crystal	symmetry	case	functional	remark	volume [Å³ per atom]	measured
PdTe2 (palladium ditelluride)	Pbca	at 1 GPa	PBE	-	25.3	PdTe2 (P-3m1) at ambient pressure: volume = 23.90 Å³/atom (113 K, diffraction)
Co1 Fe1 Mn1 Sn1	F-43m	-2.25% uniaxial strain along [110]	PET-OMat-S (machine-learned potential)	-	13.2	-
VMoC	P3m1	-1% biaxial strain in the (11-20) plane	r2SCAN	-	11.5	-
C1 N4 Ta2 V3	P3m1	-2.4% biaxial strain in the (10-10) plane	PET-OMat-S (machine-learned potential)	-	9.4	-
Fe5ZnO8	F-43m	+0.5% uniaxial strain along [111]	PBEsol	not the ground state	9.4	-
Ca2 Cl2 O2 Zn1	I4/mmm	at 15 GPa	PET-OMAD-S (machine-learned potential)	-	13.8	-
O4 Sn1 W1	P4/mmm	-2.4% biaxial strain in the (110) plane	PBE	-	10.4	unstrained O4 Sn1 W1 (Pnna): volume = 13.65 Å³/atom (diffraction)
Al1 B2 N6 Sc3	Amm2	-	rev-vdW-DF2	-	11.4	-
Cd1 O2 Sn1	I4mm	-	PBE+D3(BJ)	-	18.4	-
Ge7 Sn1	Pmn21	-	GFN1-xTB (tight binding)	-	25.2	-
double perovskite Cs2AgGaBr6	Fm-3m	-	PBE	-	33.1	-
Hf1 O8 Ti3	Cmmm	+0.75% biaxial strain in the (010) plane	PBE	-	11.3	-